First-principles data

When rhombohedral AlSiSe (space group No. 166) is calculated with r²SCAN+rVV10, the atomic volume is 23.4 Å³ per atom.

We ran r²SCAN on SrCuIn5 (space group Cmcm) and found that its enthalpy of formation is -0.28 eV atom⁻¹.

We ran r²SCAN on orthorhombic Ba2SrNb2As4 (space group No. 31) and found that its total magnetic moment per atom is 0.00 μB per atom.

We ran r²SCAN+U on tetragonal CuPtO2 (space group No. 98) and found that its maximum local moment m_max is 0.64 μ_B, its saturation magnetic polarisation Js is 0.00 T and its energy by which FM order is favored over the best competing order is -13 meV per magnetic atom.

We ran r²SCAN+rVV10 on CoMnSe3 (space group Pmn21) (remark: the magnetic order is undecided) and found that its total magnetic moment per atom is 0.00 μB per atom.

In experiments on AgGaS2 (I-42d), the highest zone-centre phonon is 368.3 cm⁻¹ (E(TO) mode). We ran r²SCAN, harmonic on trigonal silver gallium sulfide (AgGaS2) (space group No. 156) and found that its softest optical mode frequency at the Γ point (r2SCAN, negative for an unstable mode) is 47 cm⁻¹, its frequency of the top phonon branch at Γ at the r2SCAN level, ignoring LO-TO splitting is 367 cm⁻¹, its lowest cell-doubling phonon frequency (r2SCAN, negative if imaginary) is 16 cm⁻¹, its softest unstable phonon frequency calculated with the r2SCAN functional (negative, or 0 if there is none) is 0 cm⁻¹, its highest lattice vibrational frequency from the r2SCAN meta-GGA is 377 cm⁻¹ and its centre of gravity of the r²SCAN vibrational density of states is 173 cm⁻¹.

When trigonal Mg2Ti (space group No. 164) is calculated with optB86b-vdW, the atomic volume is 19.9 Å³ per atom.

When trigonal AsTeCl (space group No. 158) is calculated with r²SCAN+rVV10, the enthalpy of formation is -0.39 eV atom⁻¹.